Calculated properties

- GaZr4N3 in P6_3/mmc: r²SCAN pressure coefficient dω/dp of the highest optical phonon 3.8 cm-1/GPa, Grueneisen coefficient of the highest-lying vibrational mode 1.38, lowest mode Grüneisen parameter γi, excluding modes below 50 cm-1 1.08, bulk modulus 193 GPa
- NbSe2Cl2 in P-1: r2SCAN+rVV10 enthalpy of formation -1.2 eV/atom
- Li2O in Fm-3m: r²SCAN calculated bandgap energy 5.8 eV; vs observed: band gap 8.0 eV
- SrMg3(P2O7)2 in P2_1/c, absolute temperature 300 K: r²SCAN phonon thermal conductivity in the a direction inside one 100 nm grain 2.7 W/mK, b-axis lattice thermal conductivity of a single 100 nm grain 2.3 W/mK, κL ∥ c (within one 100 nm grain) 2.8 W/mK
- Cu3AuS2 in P1, negative charge carriers (e⁻): r2SCAN + spin-orbit coupling (remark: The undoped crystal's own electrons and holes change the coefficient by 10 μV/K or more up to 10¹⁸ per cm³ at 600 K and up to 10¹⁹ at 900 K, and the second set's often at heavier doping and lower temperature too. Those values hang on the gap, and on giving electrons and holes the same relaxation time. r2SCAN usually makes a gap too narrow. HSE06 gives these bands a gap of 1.12 eV) thermopower at room temperature for a doping level of 1e+18 cm⁻³ -447 μV/K, thermopower at room temperature for a doping level of 1e+19 cm⁻³ -253 μV/K, thermopower at room temperature for a doping level of 1e+20 cm⁻³ -104 μV/K, thermopower at room temperature for a doping level of 1e+21 cm⁻³ -27 μV/K
- HoPS4 in I4_1/acd: r²SCAN Ho RMS displacement per axis at 0 K 0.037 angstrom, P RMS displacement per axis at 0 K 0.046 angstrom, S RMS displacement per axis at 0 K 0.055 angstrom
- Bi2Fe4O9 in Pbam: r2SCAN+U pressure coefficient dω/dp of the highest optical phonon 5.4 cm-1/GPa, Grueneisen coefficient of the highest-lying vibrational mode 0.57, lowest mode Grüneisen parameter γi, excluding modes below 50 cm-1 -2.6, bulk modulus 87 GPa; vs observed: bulk modulus 74 GPa (X-ray diffraction in a diamond anvil cell)
- L10 FeNi, absolute temperature 300 K: r²SCAN median heat-carrier MFP 21 nm, median phonon group velocity (heat-carrying modes) 2.8 km/s, κ-weighted median phonon relaxation time 6.8 ps
- MgCd2ZnSe4 in I-4: r2SCAN and r2SCAN+rVV10 refractive index for light polarized perpendicular to the c axis 2.407, refractive index for polarisation parallel to the c-axis 2.388
- CuBe2GaTe4 in I-42m, negative charge carriers (e⁻): r2SCAN + spin-orbit coupling (remark: The undoped crystal's own electrons and holes change the coefficient by 10 μV/K or more up to 10¹⁸ per cm³ at 900 K, and the second set's often at heavier doping and lower temperature too. Those values hang on the gap, and on giving electrons and holes the same relaxation time. r2SCAN usually makes a gap too narrow. HSE06 gives these bands a gap of 1.37 eV) (PF/τ)_max (300 K) 3.3 ×10¹⁰ W/(m K² s), (PF/τ)_max (600 K) 13 ×10¹⁰ W/(m K² s), (PF/τ)_max (900 K) 25 ×10¹⁰ W/(m K² s)
- Hf2FeNiBi2 in I-42d, absolute temperature 600 K: r²SCAN cubic anharmonicity of the forces at classical thermal amplitudes as a percentage of the harmonic term 18, four-phonon percentage of the total scattering rate of heat-carrying phonons 8, wave-like tunneling share of κL in percent 5
- ZnSn2O5 in Cmcm, negative charge carriers (e⁻): r2SCAN + spin-orbit coupling (PF/τ)_max (300 K) 2.0 ×10¹⁰ W/(m K² s), (PF/τ)_max (600 K) 5.7 ×10¹⁰ W/(m K² s), (PF/τ)_max (900 K) 10 ×10¹⁰ W/(m K² s)
- Y2NiB4O10 in P21/c: r2SCAN+U (remark: without LO-TO splitting) highest phonon wavenumber at q = 0 (without LO–TO splitting) 1144 1/cm
- orthorhombic LaTaO4, negative charge carriers (e⁻): HSE06 + spin-orbit coupling thermopower at 900 K for a doping level of 1e+18 cm⁻³ -763 μV/K, thermopower at 900 K for a doping level of 1e+19 cm⁻³ -565 μV/K, thermopower at 900 K for a doping level of 1e+20 cm⁻³ -368 μV/K, thermopower at 900 K for a doping level of 1e+21 cm⁻³ -178 μV/K
- CaPdBN in P4/nmm: HSE06 + spin-orbit coupling intrinsic electrical conductivity in the a direction divided by the relaxation time at room temperature 7.6 ×10¹⁸ per Ω m s, intrinsic electrical conductivity in the a direction divided by the relaxation time at 600 K 22 ×10¹⁸ per Ω m s, intrinsic electrical conductivity in the a direction divided by the relaxation time at 900 K 41 ×10¹⁸ per Ω m s, intrinsic σ/τ along c at room temperature 0.72 ×10¹⁸ per Ω m s, intrinsic σ/τ along c at 600 K 2.1 ×10¹⁸ per Ω m s, intrinsic σ/τ along c at 900 K 4.2 ×10¹⁸ per Ω m s
- zircon-type TaBO4: r²SCAN Ta RMS displacement per axis at 0 K 0.024 angstrom, B RMS displacement per axis at 0 K 0.048 angstrom, O RMS displacement per axis at 0 K 0.048 angstrom